We ran PET-MAD-S 1.6+D3(BJ) (machine-learned potential) on titanium tungsten oxide (TiWO5) in I4mm, No. 107 and found that its minimum optical phonon frequency ω_min at the Γ point (imaginary modes negative) is -180.3 1/cm.

When HfO8Si3 in P2/m, No. 10 is calculated with SevenNet-l3i5 (machine-learned potential), the formation energy from the elements is -2.72 eV atom⁻¹.

When PdNi6AuIn4 intermetallic in Pmm2, No. 25 is calculated with SevenNet-0 (machine-learned potential), the mean atomic volume is 16.7 Å3/atom.

We ran PBEsol0 on lithium tantalum niobium oxide (Li2TaNbO6) in R-3, No. 148 (-2.4% biaxial strain in the (0001) plane) and found that its calculated minimum direct energy gap is 5.233 eV.

When Cr3Si-type Nb3Pt is calculated with PBE (remark: without LO-TO splitting), the highest optical phonon frequency at Γ is 263 1/cm.

When tin silicide (SnSi5) in I-4m2, No. 119 is calculated with PBEsol, the C33 is 131.9 GPa and the C44 is 60.58 GPa.

Measurements on MgTe (phase not stated) find a band gap of 3.49 eV. When NiAs-type MgTe in P63/mmc is calculated with HSE06@PBE, the calculated E_gap is 1.51 eV.

We ran PBEsol on O4SiTi in F-43m, No. 216 (started as F-43m) and found that its arithmetic mean of the Voigt and Reuss shear moduli is 25.58 GPa, its Young's modulus (Voigt–Reuss–Hill average) is 71.48 GPa, its C11 is 138.6 GPa, its C12 is 104.6 GPa and its C44 is 33.68 GPa.

When macedonite (O3PbTi) (+0.8% uniaxial strain along [110]) is calculated with r2SCAN, the minimum optical phonon frequency ω_min at the Γ point (imaginary modes negative) is 92.25 1/cm.

When As3Ga4Sb in R3m, No. 160 (-0.8% biaxial strain in the (0001) plane) is calculated with PET-OMAD-S (machine-learned potential), the E_strain is 1.292 meV/atom and the mean in-plane normal stress in the tension-positive convention is -1.067 GPa.

We ran PBE on strontium hafnium tin sulfide (Sr2HfSnS6) in P-3m1, No. 164 (at 4.5 GPa) and found that its calculated minimum direct energy gap is 0.308 eV.

We ran PBE on AlCsO4Si in P63, No. 173 and found that its calculated E_gap is 4.67 eV.

We ran LDA on La2Y2Si3 in P-6m2 (at 1.5 GPa) and found that its N(E) within ~0.2 eV of E_F is 0.913 states/eV per atom.

We ran PET-OMat-S (machine-learned potential) on Mo2SiN in P4/mmm (remark: without LO-TO splitting) and found that its highest optical phonon frequency at Γ is 491 1/cm.

We ran PBEsol on W3Mo5 intermetallic in C2/m, No. 12 and found that its mean atomic volume is 15.4 Å3/atom.

When stannite Cu2MnSe4Sn is calculated with LDA, the N(E) within ~0.2 eV of E_F is 0.224 states/eV per atom, the spin polarization P close to the Fermi level is 10.70 % and the maximum spin magnetic moment on a single atom is 4.250 μ_B.

When C6MoSi2Ti3 in C2, No. 5 (-2% biaxial strain in the (001) plane) is calculated with SevenNet-0 (machine-learned potential), the E_strain is 5.014 meV/atom and the mean in-plane normal stress in the tension-positive convention is -3.311 GPa.

In experiments on unstrained Na4O5Te (P-1), the volume is 11.88 Å³/atom (diffraction). When Na4O5Te in P-1, No. 2 (-2.4% biaxial strain in the (100) plane) is calculated with PBE, the mean atomic volume is 12.3 Å3/atom.

When NbMoS4 in Cm (on the lattice of NbMoSe4) is calculated with rev-vdW-DF2, the N(E) within ~0.2 eV of E_F is 0.457 states/eV per atom.

As measured, CdO4S (Pmn21) has a formation enthalpy of -925.9 kJ/mol (298 K). When α-CdO4S is calculated with PW91 (remark: doubtful: it includes the strain energy of another functional's geometry), the formation energy from the elements is -1.42 eV atom⁻¹.

When MnPb intermetallic in P213, No. 198 is calculated with PBEsol, the ρ is 11.18 g cm⁻³, the mean NN distance is 2.808 Å, the cell parameter a is 5.380 Å and the average nearest-neighbor distance at the 13-coordinate Pb site is 3.092 Å.

We ran r2SCAN on scandium gallium oxide (ScGaO3) in R3c, No. 161 and found that its mean atomic volume is 10.6 Å3/atom.

We ran r2SCAN on magnesium zinc selenide (MgZnSe2) in R3m, No. 160 (at 3 GPa) and found that its calculated minimum direct energy gap is 2.427 eV.

When Cu2PbO2 in C2/c (-2.25% biaxial strain in the (010) plane, other dimensions held) is calculated with LDA (remark: doubtful: the gap is so narrow that the bands may be inverted), the conduction-band effective mass is 0.36 m0.